First-principles data

When L21 InMnNi2 (-1.6% (001) biaxial strain) is calculated with DFT-PBEsol, the density of states within about 0.2 eV of the Fermi level is 0.708 states/eV per atom, the mean Fermi velocity is 4.394 10⁵ m/s, the spin polarisation near the Fermi level is -35.49 % and the largest spin moment on one atom is 3.528 μB. Experiment gives unstrained InMnNi2 (Fm-3m) an ordered moment of 3.7 μB (for Mn, 15 K, XMCD).
We ran DFT-PBEsol on AlWN2 (P3m1, #156) and found that its density of states within about 0.2 eV of the Fermi level is 0.679 states/eV per atom and its mean Fermi velocity is 2.413 10⁵ m/s.
When tantalum nitride (P-62m, #189) (+2% (0001) biaxial strain) is calculated with DFT-PBEsol (remark: doubtful), the density of states within about 0.2 eV of the Fermi level is 0.101 states/eV per atom.
When molybdenum mononitride (P6_3/mmc, #194) (+1.5% shear, axes [11-20] and [1-100]) is calculated with DFT-PBE, the density of states within about 0.2 eV of the Fermi level is 0.395 states/eV per atom, the energy relative to the unstrained cell is 1.503 meV/atom and the shear stress is 3.067 GPa.
When ZrTi2 (P6/mmm) (+1% biaxial strain in the (0001) plane) is calculated with DFT (r2SCAN), the density of states within about 0.2 eV of the Fermi level is 0.934 states/eV per atom, the mean Fermi velocity is 2.376 10⁵ m/s, the energy relative to the unstrained cell is 2.254 meV/atom and the mean in-plane stress, positive in tension is 2.213 GPa.
When Ta3NbCN3 (Cm) (at 6 GPa) is calculated with DFT (r2SCAN), the density of states within about 0.2 eV of the Fermi level is 0.269 states/eV per atom.
We ran DFT (LDA) on AgNb (Cmmm, #65) (constrained to the MoAg lattice) and found that its density of states within about 0.2 eV of the Fermi level is 0.692 states/eV per atom.
When Ru5Pt3 (P-6m2) (+2.4% biaxial strain in the (0001) plane, other dimensions held) is calculated with PBEsol+SOC, the density of states within about 0.2 eV of the Fermi level is 1.182 states/eV per atom.
We ran PBE+D4 on GaInAs2 (R-3m, #166) and found that its density of states within about 0.2 eV of the Fermi level is 0.548 states/eV per atom and its mean Fermi velocity is 7.795 10⁵ m/s.
We ran DFT-PBEsol on GeBiInTe4 (I-4m2, #119) (remark: doubtful) and found that its density of states within about 0.2 eV of the Fermi level is 0.302 states/eV per atom.
We ran DFT-PBEsol on Ti2ZrMoC4 (C2/m) and found that its density of states within about 0.2 eV of the Fermi level is 0.337 states/eV per atom.
When VTaSiGe (Pmm2, #25) is calculated with DFT-PBEsol, the density of states within about 0.2 eV of the Fermi level is 0.497 states/eV per atom.
We ran DFT (LDA) on IrPt2PdSi4 (Pm) (+3% uniaxial strain along [001]) and found that its density of states within about 0.2 eV of the Fermi level is 0.257 states/eV per atom.
When CoFe7 (P-6m2, #187) (external pressure of 4 GPa) is calculated with r2SCAN+rVV10, the density of states within about 0.2 eV of the Fermi level is 1.186 states/eV per atom.
We ran vdW-DF on Pd2Pt2GeSi3 (Pm, #6) (-0.5% (001) biaxial strain) and found that its density of states within about 0.2 eV of the Fermi level is 0.291 states/eV per atom.
When RuZrSr2O6 (I4/m, #87) (+1.5% strain along [100], no Poisson relaxation) is calculated with DFT-PBE, the density of states within about 0.2 eV of the Fermi level is 0.276 states/eV per atom, the spin polarisation near the Fermi level is -99.14 %, the largest spin moment on one atom is 1.096 μB, the energy relative to the unstrained cell is 2.114 meV/atom and the uniaxial stress, positive in tension is 3.511 GPa.
When SnCuO2 (P4mm, #99) is calculated with DFT (LDA) (remark: doubtful: it relaxed to a cell whose proportions differ from the given one's by over 8%), the density of states within about 0.2 eV of the Fermi level is 0.468 states/eV per atom and the mean Fermi velocity is 3.312 10⁵ m/s.
When RuCoPtSi6 (P3m1) (+1.5% shear strain between [1-100] and [0001]) is calculated with DFT-PBE, the density of states within about 0.2 eV of the Fermi level is 0.382 states/eV per atom.
We ran optB88-vdW on Nb2CN (P4/mmm, #123) ((001) plane strained biaxially by +1%, remaining dimensions unchanged) and found that its density of states within about 0.2 eV of the Fermi level is 0.455 states/eV per atom and its mean Fermi velocity is 7.706 10⁵ m/s.
When AlZnPdLu (F-43m, #216) is calculated with PW91, the density of states within about 0.2 eV of the Fermi level is 0.405 states/eV per atom, the mean Fermi velocity is 6.349 10⁵ m/s, the elastic constant C11 is 130.9 GPa and the elastic constant C12 is 96.17 GPa.
When Ag (Im-3m) is calculated with DFT (r2SCAN), the density of states within about 0.2 eV of the Fermi level is 0.271 states/eV per atom, the mean Fermi velocity is 14.41 10⁵ m/s, the elastic constant C11 is 95.31 GPa, the elastic constant C12 is 104.8 GPa and the elastic constant C44 is 56.86 GPa.
When Be2Ge (Fm-3m, #225) (+1.5% (110) biaxial strain) is calculated with DFT-PBEsol, the density of states within about 0.2 eV of the Fermi level is 0.095 states/eV per atom, the energy relative to the unstrained cell is 3.660 meV/atom and the mean in-plane stress, positive in tension is 3.147 GPa.
We ran DFT-PBEsol on silicon carbide (P-6m2, #187) and found that its density of states within about 0.2 eV of the Fermi level is 0.290 states/eV per atom, its mean Fermi velocity is 10.73 10⁵ m/s and its energy relative to the R3m structure is 1236 meV/atom.
When NbNiS4 (P-6m2, #187) is calculated with r2SCAN+rVV10, the density of states within about 0.2 eV of the Fermi level is 0.501 states/eV per atom.